Calculated properties

Compound; Symmetry; System; Theory; Remark; Mean atomic volume [Å³ per atom]; experimental value
PdAl4; Ccce; -; PET-OMat-S (machine-learned potential); -; 17.7; -
AlCrCSi; R3m; at 6 GPa; PET-OMat-S (machine-learned potential); -; 11.0; -
Ni6HgSn; R-3m; -; DFT (PBEsol); -; 12.6; -
Hf2TiMoSi4; Pm; +1% (001) biaxial strain; SevenNet-l3i5 (machine-learned potential); -; 15.9; -
CsRbI2; P4/mmm; -; SevenNet-l3i5+D3(BJ) (machine-learned potential); -; 44.9; -
BST50; P4/mmm; -; PET-OMat-S (machine-learned potential); doubtful: the cells may differ in a second way, such as a distortion that only some of them made, so their differences needn't come from the stated change; 12.7; -
Rb2Ni3ZrF12; R-3m; -; PBE+U; -; 16.8; -
AuSb4; C2/c; -; DFT-LDA; -; 26.3; -
CuAu-ordered GaAlAs2; -; -; PBE+D3(BJ); -; 23.0; -
NbCr3O8; Pm; -; DFT (PBE); -; 11.4; -
Mg3Cd5Te8; Amm2; Amm2 atomic arrangement with 38% mixed pairs; PET-MAD-S 1.6+D3(BJ) (machine-learned potential); -; 33.9; -
PbSi4CGe4; R3m; -; GFN1-xTB (tight binding); -; 21.7; -
indium phosphide; -; -3% (001) biaxial strain; Vashishta (force field); -; 24.7; unstrained InP (F-43m): volume = 25.27 Å³/atom (diffraction)
Al2AsP; R3m; -; PBEsol+D3(BJ); -; 21.4; -
Pd2Ni3; I4/mmm; -; DFT (PBE); -; 12.8; -
Sr3Ni2O5; Immm; -2.4% (100) biaxial strain; DFT (PBE); -; 13.5; -
Cd2Zn3S5; R3m; -1% (11-20) biaxial strain; Stillinger-Weber (force field); -; 21.4; -
GeSi3O8; C2/m; -; rigid-ion Morse (force field); -; 8.6; -
WPtS2Se2; P3m1; -; rev-vdW-DF2; -; 20.2; -
YGaAl4N6; Cm; -; DFT (PBE); -; 11.9; -
TiSi3O8; P3m1; +1.2% uniaxial strain parallel to [1-100]; rigid-ion Morse (force field); -; 18.6; -
rutile niobium dioxide; -; -; SevenNet-l3i5 (machine-learned potential); -; 12.2; NbO2 (I41/a): volume = 11.72 Å³/atom (diffraction)
MgZnO2; Pm; +1% (010) biaxial strain; PET-OMat-S (machine-learned potential); -; 12.4; -
Hg3S2Se; Imm2; -; Stillinger-Weber (force field); -; 26.1; -
beta-silicon nitride; P63/m; +1.5% (0001) biaxial strain; GFN1-xTB (tight binding); -; 11.6; unstrained Si3N4 (P63/m): volume = 10.39 Å³/atom (200 K, diffraction)
WTi3Si4; Pm; -; DFT (PBE); -; 14.7; -
GaAl4As4Sb; R3m; -; DFT (PBE); -; 24.9; -
SiGe; Pmma; -; PET-MAD-S 1.6 (machine-learned potential); -; 21.4; -
BiAlS3; R3c; at p = 0.5 GPa; DFT (PBEsol); -; 20.8; -
Ge7Si3; R3m; -2% uniaxial strain parallel to [11-20]; DFT (PBEsol); -; 21.6; -
NbTi3O8; P2/m; -; DFT (PBEsol); -; 10.7; -
Ga2AlSb3; I-4m2; -; WC; -; 29.2; -